Simulation summary

crystal, space group, system, experiment, functional, remark, result
GaSBr, Pmmn, -, -, HSE06@PBE, -, calculated smallest direct gap 2.270 eV
ZnNa2Br4, Pnma, -1.6% biaxial strain in the (001) plane, -, PBE+D3, -, calculated band gap 3.78 eV
GaBAs2, R3m, on the lattice of GaBP2, -, PBEsol, without LO-TO splitting, highest zone-center phonon frequency 719 cm⁻¹
scandium mononitride, P63/mmc, started as P-3m1, ScN (Fm-3m): volume = 10.94 Å³/atom (diffraction), PBEsol, -, volume 11.2 Å³ per atom
SnIn2CuO6, P-6m2, -, -, PBEsol, -, density 6.736 g/cm³; mean distance to the nearest neighbour 2.013 Å; lattice constant a 3.538 Å; lattice constant c 11.55 Å; mean distance from the Cu site to its 3 nearest neighbours 1.946 Å
Pb2HfSnO6, I4mm, -, -, PBEsol, -, hole mass (harmonic mean over directions) 0.659 m_e
strontium aluminum niobate, P4/mmm, -, -, r2SCAN, doubtful, hole mass (harmonic mean over directions) 1.265 m_e
thallium bismuth selenide, R-3m, on the lattice of TlBiS2, -, PBEsol, -, density of states within about 0.2 eV of the Fermi level 0.025 states/eV per atom
rutile hafnia, -, -, HfO2 (P21/c): volume = 11.53 Å³/atom (diffraction), PBEsol, -, volume 12.5 Å³ per atom
Au3NaSe2, P-3m1, -, -, PBE, -, volume 28.0 Å³ per atom
Co3TaZr2, Cm, -, -, LDA, -, net magnetic moment 0.13 μB per atom
demicheleite-(Cl) (bismuth sulfide chloride), Pnma, +1.5% uniaxial strain along [001], unstrained BiSCl (Pnma): volume = 25.79 Å³/atom (diffraction), PET-OMat-S+D3(BJ) (machine-learned potential), -, volume 25.4 Å³ per atom
AgSc2SiN4, P-6m2, on the lattice of Sc2AgGeN4, -, PBEsol, -, mean distance to the nearest neighbour 1.982 Å; mean distance from the Si site to its 5 nearest neighbours 1.964 Å
SnGeS2, -, "sheet, on the lattice of SnGeSe2", -, PBEsol, -, mean distance to the nearest neighbour 2.455 Å; height between the outermost atoms 2.580 Å; mean distance from the S site to its first shell of neighbours 2.738 Å
MoTi3Si2C6, C2, +1% biaxial strain in the (001) plane, -, r2SCAN, -, volume 12.2 Å³ per atom
AuSbPI, Pmc21, at 4 GPa, -, PBE+D3(BJ), -, lattice constant a 4.054 Å; lattice constant b 4.986 Å; lattice constant c 9.117 Å; density 8.589 g/cm³; mean distance to the nearest neighbour 2.623 Å; shortest distance from Au to its first shell of neighbours 2.471 Å
β-tin(IV) nitride, -, -, Sn3N4 (Fd-3m): Vickers hardness = 11 GPa (load 1 N), PET-OMat-S+D3(BJ) (machine-learned potential), -, elastic constant C44 8.86 GPa; Poisson's ratio (Hill average) 0.411; Vickers hardness (empirical estimate) 3.227 GPa; longitudinal speed of sound in a polycrystal 4.919 km/s; transverse speed of sound in a polycrystal 1.916 km/s; elastic Debye temperature 252.5 K
MoTi, R-3m, at 1.5 GPa, -, AM05, -, volume 15.5 Å³ per atom
spinel cadmium aluminate, -, -, -, PBE, -, bulk modulus 174 GPa
In2MgAs2, R-3m, -, -, PBE, -, elastic constant C33 95.35 GPa; elastic constant C44 17.77 GPa
zinc-blende SiGe, F-43m, +3.6% shear strain between [110] and [001], -, Tersoff (force field), -, energy relative to the unstrained cell 5.982 meV/atom; shear stress 2.497 GPa
tin(II) telluride, -, two-dimensional structure, -, HSE06, -, calculated smallest direct gap 1.283 eV
Al3GaZn2, Pmmm, at 3 GPa, -, PET-OMAD-S (machine-learned potential), -, volume 17.3 Å³ per atom
AlInN2, R3m, "+1.6% uniaxial strain along [0001], other dimensions held", -, revTPSS, doubtful: the gap is so narrow that the bands may be inverted, hole mass (harmonic mean over directions) 0.173 m_e
CdPtC2, P4/nmm, at 15 GPa, -, PET-OMat-S (machine-learned potential), doubtful: it relaxed to a cell whose proportions differ from the given one's by over 8%, volume 12.6 Å³ per atom
SnZn2PAs, P4mm, -, -, PET-OMat-S (machine-learned potential), -, elastic constant C11 78.67 GPa; elastic constant C12 20.98 GPa; elastic constant C13 32.73 GPa; elastic constant C33 68.23 GPa; elastic constant C44 -29.24 GPa
Ni6In2BiSb, Pmm2, -1% biaxial strain in the (100) plane, -, r2SCAN, -, volume 15.7 Å³ per atom
Nb3WO8, Cmmm, -, -, LDA, doubtful: it includes the strain energy of another functional's geometry, formation energy -2.78 eV per atom
ReMoSe4, Cm, -, -, r²SCAN+D3(BJ), -, formation energy -0.46 eV per atom
MnMg3Te4, P-4m2, -, -, PBE, -, lattice constant a 4.561 Å; lattice constant c 12.90 Å; density 3.949 g/cm³; mean distance to the nearest neighbour 2.782 Å; shortest distance from Mg to its first shell of neighbours 2.812 Å; longest distance from Mg to its first shell of neighbours 2.818 Å
Mg4As2S, P3m1, P3m1 order with 50% unlike pairs, -, r2SCAN, doubtful: it includes the strain energy of another functional's geometry, energy relative to the P-6m2 order with 100% unlike pairs 83.21 meV/atom
FeCo, P4/mmm, on the lattice of CoPt, "unstrained Fe0.5Co0.5 (B2, Pm-3m): ordered moment = 3 μB (for Fe, ordered alloy, approximate value, polarised neutron diffraction)", PBEsol, -, density of states within about 0.2 eV of the Fermi level 1.272 states/eV per atom; mean Fermi velocity 2.922 10⁵ m/s; spin polarisation near the Fermi level -74.31 %; largest spin moment on one atom 2.753 μB; Drude plasma energy (mean over directions) 6.220 eV; Drude plasma energy (in the basal plane) 6.281 eV